Computed values

formula; symmetry; measured; functional; result
SrWO₄; I4₁/amd; -; HSE06; computed electronic band gap 6.23 eV
RbNa₂BN₂; I4/mmm; -; r2SCAN; E_f -0.65 eV atom⁻¹
RbPbCl₃; P6₃; -; r2SCAN+rVV10; E_f -1.73 eV atom⁻¹
Pr2Zn6Ge3; P-62m; volume = 18.90 Å³/atom (diffraction); r2SCAN; cell volume per atom 18.8 Å3/atom
CrF₃; Pnma; CrF3 (rhombohedral VF3 type, R-3c): ordered moment = 3 μB (for Cr, neutron diffraction); r2SCAN+U; "largest atomic magnetic moment 2.39 μ_B; saturation magnetic polarisation Js 0.00 T; energy change from FM to the most stable non-FM ordering -10 meV per magnetic atom"
TlAl2F7; Cmcm; -; r2SCAN+rVV10; E_f -3.52 eV atom⁻¹
SrZrO3; R-3c; -; r2SCAN, harmonic; "lowest zone-center optical phonon frequency from r2SCAN (imaginary modes shown as negative) -40 cm-1; highest q = 0 phonon frequency from the analytic part of the r2SCAN dynamical matrix 801 cm-1; DFT (r2SCAN) frequency of the lowest-lying period-doubling lattice mode (imaginary taken as negative) 56 cm-1; softest unstable phonon frequency calculated with the r2SCAN functional (negative, or 0 if there is none) -40 cm-1; r²SCAN maximum phonon frequency ω_max 801 cm-1"
Li₄Y₃Mg₃Si₄; Immm; -; PBE; cell volume per atom 19.9 Å3/atom
BiIrF₆; R3̄; -; r2SCAN; magnetization M 0.00 μ_B/atom
chalcopyrite BeGeP₂; -; -; DD-RSH-CAM with spin-orbit coupling; offset of the lowest direct gap above the band gap calculated with DD-RSH-CAM 0.24 eV
Sr₂CrTaO₆; I4/m; -; r2SCAN; cell volume per atom 12.2 Å3/atom
Li3Ni8B6; C222; -; PBE; E_f -0.26 eV atom⁻¹
Na2BeF4; I4/mmm; -; r2SCAN0; computed electronic band gap 10.67 eV
KIr₂SbAs; P4/nmm; -; r2SCAN; "ρ 8.74 g/cc; energy above the convex hull of competing phases 7 meV atom⁻¹; E_coh 4.55 eV atom⁻¹; DOS at EF 0.29 per eV per atom"
Rh2Pt7B; P-6m2; -; r2SCAN; cell volume per atom 14.2 Å3/atom
Ca₂ZnAl₂N₄; P6₃/mmc; -; HSE06; computed electronic band gap 1.96 eV
RbCd(NO₂)₃; R3; -; r2SCAN; E_f -0.71 eV atom⁻¹
HgPdF₆; R3̄; -; r2SCAN; computed electronic band gap 2.06 eV
Cs₃LaBr₆; P2₁/c; -; HSE06; computed electronic band gap 5.79 eV
BeF2; I-43m; volume = 17.24 Å³/atom (diffraction); r2SCAN+rVV10; cell volume per atom 15.3 Å3/atom
Mg6BiSb3; P3m1; -; r2SCAN+rVV10; E_f -0.44 eV atom⁻¹
Li₃Pt; Pm3̄m; -; r2SCAN; cell volume per atom 13.8 Å3/atom
Na5VO4F2; P21; -; r2SCAN; energy above the convex hull of competing phases 37 meV atom⁻¹
perovskite CeScO₃; -; band gap = 2.91 eV; r2SCAN; computed Eg (direct) 0.96 eV